Simulation summary

## trigonal ordered In0.25Ga0.75Te0.5Se0.5 [P3m1], +1% biaxial strain in the (0001) plane
HSE06@PBE results
theoretical direct band gap: 0.535 eV

## tetragonal PbCl2 [P4_2/mnm]
WC results
theoretical direct band gap: 2.988 eV
expt.: PbCl2 (Pnma): band gap 4.86 eV (probably a direct gap, at an unstated temperature, from optical spectra, on microcrystals embedded in NaCl)

## WTeO6, sheet
GGA-PBE results
remark: doubtful
work function: 9.0 eV

## TaS2, sheet
GGA-PBEsol results
remark: without LO-TO splitting
highest optical phonon frequency at Γ: 396 1/cm

## orthorhombic W2MoO9 [Cmmm], -0.8% uniaxial strain along [001]
GGA-PBE results
ΔE vs. the undeformed cell: 1.813 meV per atom
σ (uniaxial, tension positive): -4.435 GPa

## monoclinic ordered Ga0.8Al0.2P [Cm]
SevenNet-0 (machine-learned potential) results
lowest ω_opt(Γ) (< 0 if imaginary): 82.68 1/cm

## BiNbTe4 [Imma]
PET-OMAD-S (machine-learned potential) results
heat of formation: -0.2 eV atom⁻¹

## cubic BaZrO3 [Pm-3m], +3% biaxial strain in the (001) plane, other dimensions held
GGA-PBE results
remark: without LO-TO splitting
highest optical phonon frequency at Γ: 442 1/cm
expt.: unstrained BaZrO3 (cubic perovskite, Pm-3m): highest zone-centre phonon 516 cm⁻¹ (single crystal, infrared reflectivity with Kramers-Kronig analysis)

## β-Si3N4, started as P63/m
MS2 results
theoretical band-gap energy: 4.7 eV
expt.: Si3N4 (amorphous): band gap 5.0 eV (stoichiometric)

## monoclinic WTi3O8 [C2/m], +2% biaxial strain in the (001) plane
AM05 results
remark: doubtful: the result may owe much to the strain of another method's geometry
spin polarization around the Fermi energy: 13.90 %
largest local spin magnetic moment μ_spin: 0.373 Bohr magnetons

## rhombohedral ordered Ta0.5Nb0.5C [R-3m], at 1.5 GPa
AM05 results
electronic density of states near the Fermi level (within about 0.2 eV): 0.332 states/eV per atom
Fermi velocity averaged over the Fermi surface: 7.524 10⁵ m/s

## CsLaZr2Se6 [P-6m2]
PET-OMat-S (machine-learned potential) results
heat of formation: -1.3 eV atom⁻¹